Task: estimate the MACE-MPA-0 (machine-learned potential) result for HfWCAl [No. 160] (remark: without LO-TO splitting).
Answer: highest optical phonon frequency at Γ 499 cm-1

Q: What does GGA-PBE give for CuAg3Cl4 [No. 215] (remark: without LO-TO splitting)?
A: The highest optical phonon frequency at Γ is 214 cm-1.

Q: What does MACE-MPA-0 (machine-learned potential) give for Al5N2P2As [Cm] (remark: without LO-TO splitting)?
A: The highest optical phonon frequency at Γ is 609 cm-1.

Q: What does MACE-MPA-0 (machine-learned potential) give for WSiC2 [No. 186] (-1% equibiaxial strain in (0001)) (remark: without LO-TO splitting)?
A: The highest optical phonon frequency at Γ is 725 cm-1.

Q: What does SevenNet-0 (machine-learned potential) give for RuCoPtCu [No. 99] (remark: without LO-TO splitting)?
A: The highest optical phonon frequency at Γ is 275 cm-1.

Q: What does GGA-PBEsol give for cubic Laves phase LuAl2 [No. 227] (remark: without LO-TO splitting)?
A: The highest optical phonon frequency at Γ is 428 cm-1.

Q: What does DFT-LDA give for CuAu-ordered InGaSb2 [No. 115] (+0.5% equibiaxial strain in (001)) (remark: without LO-TO splitting)?
A: The highest optical phonon frequency at Γ is 205 cm-1.

Task: estimate the GFN1-xTB (tight binding) result for Ga2AlAs3 [No. 44] ((001)-plane biaxial strain: +2%, cell clamped out of plane) (remark: without LO-TO splitting).
Answer: highest optical phonon frequency at Γ 301 cm-1

As measured, unstrained LaSO (Cmce) has a highest zone-centre phonon of 498 cm⁻¹ (powder, Raman).
Q: What does GGA-PBEsol give for LaSO [No. 64] (under uniaxial strain of -1.5% in the [100] direction) (remark: without LO-TO splitting)?
A: The highest optical phonon frequency at Γ is 501 cm-1.

Q: What does GGA-PBEsol give for rock-salt tin antimonide [No. 225] (+1.6% equibiaxial strain in (001)) (remark: without LO-TO splitting)?
A: The highest optical phonon frequency at Γ is 102 cm-1.

Q: What does SevenNet-0 (machine-learned potential) give for Pb2ZrHfO6 [No. 225] (remark: without LO-TO splitting)?
A: The highest optical phonon frequency at Γ is 806 cm-1.

Q: What does MACE-MPA-0 (machine-learned potential) give for Cd2SeTe [No. 156] (remark: without LO-TO splitting)?
A: The highest optical phonon frequency at Γ is 153 cm-1.